Computed values

* Al₇Gd₈SiO₂₄ (space group P1̄, #2): r2SCAN meta-GGA volume 10.3 Å3/atom
* BeSiSb₂ (110) surface (space group I4̄2d, #122): r2SCAN+rVV10 surface energy σ 0.96 J/m^2
* Al₁₆Ga₁₅YAs₃₂ (space group I4̄2m, #121): r2SCANh calculated electronic band gap 1.95 eV
* coesite (SiO₂): G₀W₀@r2SCAN calculated G0W0+SOC direct band gap 9.75 eV, calculated difference between the direct and fundamental band gaps (G0W0+SOC) 0.21 eV
* Au₇Pd (331) surface (space group Fm3̄m, #225): r2SCAN+rVV10 surface energy σ 1.51 J/m^2
* RuMgO₄ (space group I4₁md, #109): r2SCAN meta-GGA shear modulus 68 GPa, modulus of elasticity in tension 181 GPa
* Lu₂GeO₅ (space group C2/c, #15): r2SCAN+U ΔSCF, scaled to measurement estimated E_abs (Ce³⁺, lowest 4f→5d) 3.36 eV
* CsSbTeO₆ (013) surface (space group Imma, #74): r2SCAN meta-GGA (remark: may be polar) surface energy σ 1.24 J/m^2
* Nb₅Sr₅O₁₇ (space group Pnnm, #58): r2SCAN meta-GGA volume 13.7 Å3/atom; vs measured: volume 13.62 Å³/atom (295 K, diffraction)
* CrHfGe₂ (001) surface (space group Pbam, #55): r2SCAN meta-GGA r²SCAN adsorption energy of F -2.278 eV
* NbTa₂Te₆ (0001) surface (space group P3̄1m, #162): vdW-DF3-opt2 workfunction 4.75 eV
* ordered Hg₀.₂₅Zn₀.₇₅Se (space group Pmn2₁, #31), Li_Zn: a hydrogen-like model (on r2SCAN+rVV10's band mass) (remark: a hydrogen-like estimate) acceptor ionisation energy (E_A − E_V) 0.06 eV, deepest defect energy level (above the VBM or below the CBM, whichever is closer) 0.06 eV